{"compound": "C2CdSnTi4", "space_group": "#187", "method": "SevenNet-l3i5 (machine-learned potential)", "remark": "without LO-TO splitting", "highest zone-center phonon frequency [cm⁻¹]": 537}
{"compound": "PbSrZr2O6", "space_group": "P4mm", "method": "PBE", "formation energy [eV per atom]": -2.8}
{"compound": "CaBaZr2O6", "space_group": "P4mm", "method": "LDA", "calculated band gap [eV]": 2.9}
{"compound": "Hf2O8TiZr", "space_group": "#121", "method": "SevenNet-0 (machine-learned potential)", "volume [Å³ per atom]": 11}
{"compound": "ordered In0.75Ga0.25P", "space_group": "#215", "system": "(001) biaxial strain, ε = -3%", "method": "PBEsol", "volume [Å³ per atom]": 23}
{"compound": "ordered Hf0.5Ti0.5O2", "space_group": "#115", "method": "BLYP", "remark": "doubtful: it includes the strain energy of another functional's geometry", "formation energy [eV per atom]": -3.3, "experiment": "HfTiO4 (orthorhombic alpha-PbO2 type, disordered, Pbcn): formation enthalpy = -2034 kJ/mol (powder, 298 K, oxide-melt solution calorimetry with tabulated oxide enthalpies)"}
{"compound": "SnSi2Ge3", "space_group": "Cc", "method": "LAK", "hole mass (harmonic mean over directions) [m_e]": 0.133, "energy relative to the Imm2 order [meV/atom]": -2.459}
{"compound": "ordered Hf0.5Ti0.5N", "space_group": "#160", "method": "PBE", "density of states within about 0.2 eV of the Fermi level [states/eV per atom]": 0.377, "mean Fermi velocity [10⁵ m/s]": 4.807}